[r2SCAN] Ni2Ca2Ge(100) slab in No. 15, 8.9 Å thick layer (remark: doubtful): N(E) within ~0.2 eV of E_F = 0.578 states/eV per atom
[PBEsol] Ag2ZnGeSe3Te in Amm2: cell volume per atom = 25.6 Å³/atom
[r2SCAN] Cd5Se4Te in No. 82: hole eff. mass (directional harmonic avg.) = 0.227 m_0
[PBEsol] GdAuCu4 in F-43m, neutral Au vacancy, 24-atom cell, from the pure elements: defect formation energy = 2.26 eV
[r²SCAN+SOC] Nb2CSe2 in P-3m1, neutral C interstitial, 35-atom cell, from the pure elements (remark: doubtful: it includes the strain energy of another functional's geometry): defect formation energy = 3.61 eV
[PBEsol] InAgSe2 in No. 166: unit-cell edge length a = 3.942 angstrom, unit-cell parameter c = 19.33 angstrom; vs experiment: a = 3.947, c = 19.884 Å (α-NaFeO2 type, 300 K, high-pressure phase, metastable at 1 bar)
[PBEsol] Cd3BeS2Te2(11-20) slab in No. 160, 10.5 Å thick layer: calculated band gap E_g = 1.33 eV
[r2SCAN] InSc2YN4(110) slab in No. 74, 6.9 Å thick layer: mean nearest-neighbor separation = 2.248 angstrom, film thickness (nucleus to nucleus) = 4.811 angstrom, shortest interatomic distance d_min = 2.130 angstrom
[r2SCAN] SnPb4S3Se2 in No. 8, P_{Se} (next to 6 Pb), sublattice concentration 1/6: substitutional energy = 1.84 eV
[HISS] SrCu3 in P63/mmc, (10-10) surface, 10.8 Å film: work function = 3.35 eV
[HSE06] A15 Cr3Ge, Pt_{Ge}, sublattice concentration 1/8: N(E) within ~0.4 eV of E_F = 0.510 states/eV per atom
[r2SCAN] Y8Sb3PTe4 in No. 166, Bi_{Sb}, sublattice concentration 1/6: N(E) within ~0.4 eV of E_F = 0.391 states/eV per atom
[HSE06] SnZn2SiP4 in No. 82, Ge_{Si}, sublattice concentration 1/5: calculated largest gap near E_F = 1.959 eV, calculated E_gap (HOMO-LUMO) = 1.959 eV
[HSE06+D3] SiS in Cmc21, sheet, 1 layer: electron affinity = 4.44 eV
[r²SCAN+rVV10] YHBrI in No. 164, 2D form, 2-layer slab: cleaving energy = 0.23 J m⁻²
[MS0] La2Se3(0001) slab in No. 167, 13.0 Å thick layer: electron affinity = 4.37 eV
[rVV10] HfSeHBr in No. 160: m_e* = 0.61 m_0
[r2SCAN] Heusler GaMnCo2: N(E) within ~0.4 eV of E_F = 0.767 states/eV per atom, spin polarisation of the electronic states near the Fermi level = 12.00 %, maximum spin magnetic moment on a single atom = 3.002 Bohr magnetons; vs experiment: ordered moment = 3 μB (L21, for Mn)
[PET-OMAD-S (machine-learned potential)] BiNa2Cs(0001) slab in No. 164, 11.4 Å thick layer: surface energy = 0.03 J m⁻²
[LDA] Rh2Co, (0001) film, about 13 Å thick ({111} on the underlying cubic axes): N(E) within ~0.2 eV of E_F = 1.611 states/eV per atom, spin polarisation of the electronic states near the Fermi level = -14.63 %, maximum spin magnetic moment on a single atom = 1.579 Bohr magnetons
[r2SCAN] B19′ TiNi: cell volume per atom = 13.5 Å³/atom; vs experiment: volume = 13.68 Å³/atom (diffraction)
[PBEsol] Zn6Sb3AsO12 in Pc: cell volume per atom = 15.8 Å³/atom
[HSE03] Ga2Ru2Ca3Sr in No. 8: cell volume per atom = 29.9 Å³/atom
[HSE06] Cu3Au(110) slab in No. 47, 8.6 Å thick layer (remark: doubtful: it includes the strain energy of another functional's geometry): surface energy = 1.13 J m⁻²
[HSE06] AgMg2Sr, film, in (001) orientation,, ca. 13 Å thick: work function = 3.27 eV
[PBEsol] Al2Ti6C(111) slab in No. 225, 4.7 Å thick layer: work function = 4.26 eV
[HSE06] LuLa3O6 in No. 148, neutral La_{Lu} (site 1 of 2), relative to the pure elements, supercell of 40 atoms: defect formation energy = 0.50 eV
[r²SCAN50] GeSb4S7 in No. 164, neutral V_{S} (site 1 of 4), simulation box of 36 atoms: calculated largest gap near E_F = 2.757 eV, calculated E_gap (HOMO-LUMO) = 2.757 eV
[r²SCAN+SOC] GaCuPt2Sr in No. 119: N(E) within ~0.2 eV of E_F = 0.406 states/eV per atom
[PBEsol] AlZn4Pd5(110) slab in No. 123, 8.8 Å thick layer (remark: doubtful): N(E) within ~0.2 eV of E_F = 0.280 states/eV per atom
[r²SCAN+rVV10] AlNi2Ti2 in No. 127, Ag_{Ni}, sublattice concentration 1/12 (remark: doubtful: it includes the strain energy of another functional's geometry): substitutional energy = 1.47 eV
[r2SCAN] Ni4SrP2, film, in (001) orientation,, approximately 9 Å thick, indexed in the unit cell of the ordered structure: work function = 3.48 eV